{"formula": "Sr2VWO6", "sg": "Fm-3m", "xc": "r²SCAN", "saturation magnetisation μ_0M_s [T]": 0.00, "abs(P(E_F)) [%]": 0.00}
{"formula": "Be5 Cu2 Ni5 Zn2", "sg": "#99", "xc": "r²SCAN", "remark": "the magnetic order is undecided", "saturation magnetisation μ_0M_s [T]": 0.01}
{"formula": "Li2CoFeO4", "sg": "R-3m", "xc": "r²SCAN+U", "remark": "the magnetic order is undecided", "saturation magnetisation μ_0M_s [T]": 0.85, "magnetic energy difference ΔE = E_other − E_FM (lowest-energy other order) [meV per magnetic atom]": 0.0}
{"formula": "Mg4 Rh1 Zn1", "sg": "#97", "xc": "r²SCAN-L", "saturation magnetisation μ_0M_s [T]": 0.00, "abs(P(E_F)) [%]": 0.00}
{"formula": "Co1 Ge1 Mn1", "sg": "#62", "experiment": "saturation moment per atom = 1.387 μB (polycrystal, 5 K, SQUID magnetometry)", "xc": "r²SCAN", "saturation magnetisation μ_0M_s [T]": 1.20, "abs(P(E_F)) [%]": 84}
{"formula": "Eu3 Mg2 O16 Si4 Sr3", "sg": "#13", "xc": "r²SCAN", "remark": "the magnetic order is undecided", "saturation magnetisation μ_0M_s [T]": 0.68}
{"formula": "O1 V1", "sg": "#59", "xc": "r²SCAN+U", "saturation magnetisation μ_0M_s [T]": 0.00, "magnetic energy difference ΔE = E_other − E_FM (lowest-energy other order) [meV per magnetic atom]": -329}